Na3PSe2S2 [Fmm2]
functional: GW (G₀W₀@r2SCAN)
calculated energy gap: 3.50 eV

KReP2 [P63/mmc]
functional: HSE06
calculated energy gap: 1.09 eV

AgSbP2S6 [P21]
functional: HSE06
calculated energy gap: 2.53 eV

Ba3In2O6 [I4/mmm]
functional: HSE06
calculated energy gap: 2.14 eV
measured: band gap 2.8 eV (tetragonal, powder)

ordered GaSe0.75S0.25 [P3m1]
functional: HSE06
calculated energy gap: 1.80 eV

IrPtB [P-3m1]
functional: r2SCAN+rVV10
calculated energy gap: 0.00 eV

ZnTiN2 [I-42d]
functional: DD-r2SCANH with spin-orbit coupling
calculated energy gap: 2.88 eV

TiOF2 [Cc]
functional: HSE06
calculated energy gap: 4.25 eV
measured: TiOF2 (cubic, Pm-3m): band gap 2.97 eV (powder, UV-Vis diffuse reflectance)

CsSmHf2O6 [Pmc21]
functional: HSE06
remark: 4f levels left out
calculated energy gap: 5.50 eV

LiTl2ScCl6 [Fm-3m]
functional: HSE06
calculated energy gap: 5.09 eV

Cs6PdAu4H18 [P4/nmm]
functional: r2SCAN+rVV10
calculated energy gap: 2.97 eV

sodalite-type Na4Ga3Ge3O12Cl
functional: r²SCAN
calculated energy gap: 4.28 eV

Na2CO3 [Cc]
functional: HSE06
calculated energy gap: 6.19 eV

LiYC [Cmcm]
functional: r²SCAN
calculated energy gap: 0.00 eV

LiAlH4 [I-4]
functional: HSE06
calculated energy gap: 6.39 eV

MgOsIr2 [Imm2]
functional: r²SCAN
calculated energy gap: 0.00 eV

K2PbSnSb2 [P3m1]
functional: HSE06
calculated energy gap: 0.56 eV

Ba2SrO3 [I4/mmm]
functional: HSE06
calculated energy gap: 3.46 eV

YP12I3 [P-1]
functional: HSE06
calculated energy gap: 1.05 eV

CsAc2CuSeS3 [R3m]
functional: r²SCAN
calculated energy gap: 1.80 eV

O3-NaScO2
functional: HSE06
calculated energy gap: 5.83 eV

chalcopyrite AgAlSe2 [I-42d]
functional: HSE06
calculated energy gap: 2.31 eV
measured: band gap 2.55 eV

NaRh2NbO6 [C2/m]
functional: r²SCAN
calculated energy gap: 1.76 eV

BeV2O6 [C2]
functional: r2SCAN+rVV10
calculated energy gap: 2.89 eV